We ran r2SCAN+rVV10 on TiMn3RuP4 (#12) and found that its crystal density is 5.80 g/cm3, its E_hull (compound itself excluded from the hull) is 84 meV atom⁻¹, its crystal binding energy relative to isolated atoms is 4.73 eV/atom and its total density of states (TDOS) at EF is 0.40 per eV per atom.
We ran DFT (r2SCAN) on BaCuN (#15) (non-spin-polarized) and found that its V/N is 20.6 Å3/atom. Experiment gives BaCuN (C2/c) a volume of 20.67 Å³/atom (diffraction).
We ran r2SCAN+rVV10 on Bi3GaSe6 (P21/m) and found that its crystal density is 6.75 g/cm3, its E_hull (compound itself excluded from the hull) is 64 meV atom⁻¹ and its crystal binding energy relative to isolated atoms is 3.13 eV/atom.
We ran hybrid DFT (HSE06) on GeO2 (#14) and found that its theoretical minimum direct band gap is 3.88 eV, its crystal density is 6.33 g/cm3 and its E_hull (compound itself excluded from the hull) is 28 meV atom⁻¹. Experiment gives GeO2 (phase not stated) a density of 4.228 g/cm³ (298 K). Experiment gives GeO2 (rutile, P42/mnm) a band gap of 4.68 eV (10 K, optical absorption).
When Sr2TiVN4 (#99) (double counting: fixed, bands: pbesol, kelvin: 600) is calculated with PBEsol+DMFT at 600 K with a fixed double counting, paramagnetic, the DMFT-calculated electronic gap of the paramagnet is 0.0 eV, the correlation-induced mass enhancement calculated with DMFT is 3.70, the γ per formula unit (DMFT) is 29.5 mJ/(mol K²), the largest dynamically screened local magnetic moment along a single axis in the paramagnetic phase (DMFT) is 0.82 μ_B and the maximum root-mean-square z component of the instantaneous local moment in DMFT is 1.70 μ_B.
We ran DFT (r2SCAN) on TaSiN3 (#7) and found that its crystal density is 7.09 g/cm3, its E_hull (compound itself excluded from the hull) is 48 meV atom⁻¹ and its crystal binding energy relative to isolated atoms is 6.63 eV/atom.
When Al3C (#143) is calculated with DFT (r2SCAN), the crystal density is 2.85 g/cm3, the E_hull (compound itself excluded from the hull) is 71 meV atom⁻¹, the crystal binding energy relative to isolated atoms is 4.65 eV/atom and the total density of states (TDOS) at EF is 0.19 per eV per atom.
When Ti7Si (Im-3m) is calculated with DFT (r2SCAN) (remark: the magnetic order is undecided), the largest local moment is 1.01 μ_B, the volume magnetization μ0M is 0.64 T, the magnitude of the spin polarization at the Fermi level is 6 % and the magnetic energy difference ΔE = E_other − EFM (lowest-energy other order) is 1 meV per magnetic atom.
When In2SiO3 (Pnma) is calculated with PET-MAD, harmonic, on a structure that the potential relaxed and DFT didn't, the lowest zone-center optical phonon frequency (MLIP, imaginary shown as negative) is 3 cm⁻¹, the ω_max(Γ) (MLIP, no LO-TO splitting) is 1057 cm⁻¹, the lowest phonon frequency at cell-doubling wavevectors from a machine-learning potential (negative if imaginary) is -8 cm⁻¹ and the MLIP maximum phonon frequency is 1066 cm⁻¹.
We ran DFT (r2SCAN) on Mn3Fe4Pd (#69) and found that its ΔEf is 0.06 eV/atom.
We ran DFT (r2SCAN) on InNbWN4 (#44) and found that its V/N is 12.4 Å3/atom.
When CuSn3As5 (#11) is calculated with r2SCAN+rVV10, the net magnetic moment μ is 0.00 μ_B/atom.
When Sc3TiMnP5 (#160) is calculated with r2SCAN+rVV10, the ΔEf is -1.38 eV/atom.
We ran r2SCAN+rVV10 on MgScCl4 (#156) and found that its V/N is 22.0 Å3/atom.
We ran DFT (r2SCAN) on Mo2CoNiPt3 (#63) and found that its ΔEf is -0.19 eV/atom.
When CsAgSn2 (Fd-3m) is calculated with DFT (r2SCAN), the ΔEf is -0.20 eV/atom.
When a (102)-oriented surface of Cs8VAs14O3F (#1) is calculated with r2SCAN+rVV10 (remark: perhaps lowered by a distortion), the specific surface energy is 0.20 J/m2.
When Cu3FeRh4O9 (#187) is calculated with r2SCAN+U+rVV10, the theoretical band-gap energy is 0.89 eV.
When Gd2Mg2O5 (#2) is calculated with DFT (r2SCAN), the crystal density is 6.36 g/cm3, the E_hull (compound itself excluded from the hull) is 106 meV atom⁻¹ and the crystal binding energy relative to isolated atoms is 6.13 eV/atom.
When Mg2IrO4 (#12) is calculated with DFT (r2SCAN), the theoretical band-gap energy is 0.00 eV.
When MoMn2C (#62) is calculated with DFT (r2SCAN), the net magnetic moment μ is 0.00 μ_B/atom.
We ran DFT (r2SCAN) on Ag2IrGa (P21/m) (no spin) and found that its ΔEf is -0.21 eV/atom.
We ran r2SCAN+rVV10 on GeSi2Se6 (#15) and found that its V/N is 27.2 Å3/atom.
When Ru3AlSb4 (#10) is calculated with r2SCAN+rVV10, the theoretical band-gap energy is 0.00 eV.
We ran r2SCAN+U on GdTiO3 (#63) and found that its rigidity modulus is 107 GPa and its elastic modulus (E) is 272 GPa.
We ran DFT (r2SCAN) on In2WO3 (#2) and found that its crystal density is 7.48 g/cm3, its crystal binding energy relative to isolated atoms is 5.08 eV/atom and its total density of states (TDOS) at EF is 0.11 per eV per atom.
When Ca2Cu3Mn3Tc8O24 (#200) is calculated with r2SCAN+U, the magnetisation with non-collinear order allowed is 0.23 T and the stabilization energy of the lowest collinear or noncollinear state relative to the ferromagnet is 188 meV per magnetic atom.
When LaCu3AlTc3O12 (#148) (element: Tc) is calculated with PBEsol+U+V, the mean U_LR is 4.80 eV, the linear-response inter-site V averaged over the ligands is 1.06 eV and the d-state share of the valence band edge calculated with PBEsol+U+V is 36 %.
When In2N (#160) is calculated with DFT (r2SCAN), the ΔEf is -0.04 eV/atom.
When a (210)-oriented surface of TaOsAs (#216) is calculated with DFT (r2SCAN), the specific surface energy is 2.43 J/m2.
When NiCu2GaP4 (#31) is calculated with r2SCAN+rVV10, the crystal density is 5.22 g/cm3, the crystal binding energy relative to isolated atoms is 3.94 eV/atom and the total density of states (TDOS) at EF is 0.263 per eV per atom.
When Li2BeO2 (#72) is calculated with DFT (r2SCAN), the crystal density is 2.35 g/cm3, the E_hull (compound itself excluded from the hull) is 16 meV atom⁻¹ and the crystal binding energy relative to isolated atoms is 4.90 eV/atom.